Simulation summary

According to revPBE, WTa2C3 (C2/m, No. 12) has an average DOS within approximately ±0.4 eV of the Fermi level of 0.360 states/eV per atom. According to DFT-PBE, body-centered cubic nickel has a net spin moment of 0.52 μB/atom. As measured, Ni (bcc, Im-3m) has a saturation moment per atom of 0.52 μB (film, grown on GaAs(100), thickness up to 3.5 nm). According to SevenNet-0 (machine-learned potential), Ti3HfO8 (P-4m2, No. 115) has an atomic volume of 10.4 A^3/atom. At the revPBE level, Mg2PbSSe2 (P-3m1, No. 164) shows an orientationally averaged effective hole mass (harmonic average) of 0.363 mₑ. According to SCAN, Ga4PSb3 (Pmm2) (remark: doubtful: the gap is so narrow that the bands may be crossed or inverted) has a calculated band gap of 0.09 eV. According to DFT (LDA), InGa7P8 (P3m1) (+3% biaxial strain in the (0001) plane, other dimensions held) has an orientationally averaged effective hole mass (harmonic average) of 0.288 mₑ and a mean in-plane stress σ∥ (positive = tensile) of 5.590 GPa. At the SCAN level, Bi2PbCd (P-4m2, No. 115) (under 2 GPa pressure) shows an average DOS within approximately ±0.2 eV of the Fermi level of 0.260 states/eV per atom and a ⟨vF⟩ of 5.246 10⁵ m/s. According to PET-OMat-S (machine-learned potential), FeAlNi2 (P4/mmm, No. 123) has an atomic volume of 11.7 A^3/atom. At the PBE+D3(BJ) level, MoWNb2Se8 (Pmm2, No. 25) (uniaxially strained by -1.5% along [001]) shows a strain energy of 2.304 meV atom⁻¹ and a uniaxial normal stress (compression negative) of -2.402 GPa. At the PET-OMAD-S (machine-learned potential) level, VW3 (Cmmm) (+2.4% biaxial strain in the (010) plane) shows an atomic volume of 15.5 A^3/atom. At the DFT-PBEsol level, SnTaS2 (P63/mmc, No. 194) shows a calculated band gap of 0.00 eV. In the lab, it shows a band gap of 0 eV (a metal, no gap). According to PBE+D2, Ga4P3N (P-43m) has a calculated band gap of 0.00 eV. According to DFT (r2SCAN), AlGaPd8Y2 (Cmmm, No. 65) (remark: doubtful: it includes the strain energy of another functional's geometry) has a formation energy of -0.83 eV per atom. At the DFT-PBEsol level, RbTe2Se6 (R-3m, No. 166) (under 3 GPa pressure) shows an average DOS within approximately ±0.4 eV of the Fermi level of 0.499 states/eV per atom. At the SevenNet-l3i5 (machine-learned potential) level, MnNi (R-3m, No. 166) shows a formation energy of 0.06 eV per atom. According to DFT-PBE, PdPtF8 (C2, No. 5) (uniaxially strained by -1% along [100]) has a maximum first-shell Pt–neighbour separation r_max of 2.041 angstrom and an avg. transverse strain εT of 0.399 %. According to rigid-ion Morse (force field), corundum (aluminum(III) oxide) has a G_VRH of 134.8 GPa, a polycrystalline Young's modulus (Hill) of 347.6 GPa, an elastic modulus C11 of 488.4 GPa, an elastic modulus C12 of 197.2 GPa, an elastic modulus C13 of 150.2 GPa and an elastic modulus C33 of 501.9 GPa. In the lab, it shows a shear modulus of 160 GPa (ceramic, density 3.9 g/cm3), a Young's modulus of 370 GPa (sapphire, single crystal), a C11 of 496.5 GPa (corundum), a C12 of 164 GPa (corundum, single crystal, 293 K, ultrasonic), a C13 of 112.2 GPa (trigonal, single crystal, 300 K) and a C33 of 498 GPa (trigonal, single crystal, 298 K, adiabatic). According to hybrid DFT (HSE06), Hf2BiNaO6 (R3, No. 146) has a calculated band gap of 4.45 eV. At the DFT-PBE level, CsCl-type LaAg (Pm-3m, No. 221) (remark: without LO-TO splitting) shows a highest Γ-point phonon frequency of 94 cm⁻¹. According to DFT-PBE, Au4C3 (R-3m, No. 166) has a formation energy of 1.60 eV per atom. According to DFT (LDA), a sheet of Cr2Te2P (remark: not the ground state) has a net spin moment of 0.87 μB/atom. At the DFT-PBE level, NaLaHf2O6 (P4/mmm) shows a calculated band gap of 3.50 eV. According to DFT-PBE, Al4In6Co3 (P63/mmc, No. 194) has an atomic volume of 17.6 A^3/atom. At the DFT-PBE level, Au (Im-3m) shows an atomic volume of 18.0 A^3/atom. Experiment gives Au (Fm-3m) a volume of 16.88 Å³/atom (293 K, diffraction).